{"compound": "chloromagnesite (MgCl2)", "method": "LDA", "remark": "doubtful: it relaxed to a cell whose proportions differ from the given one's by over 8%", "formation energy from the elements [eV/atom]": -2.01, "expt.": "formation enthalpy = -641.4 kJ/mol (298 K, experimental value from the JANAF tables)"}
{"compound": "KCuO2", "space_group": "Cmcm", "system": "(100) surface, 11.2 Å film", "method": "r2SCAN", "E_surf [J m⁻²]": 0.30}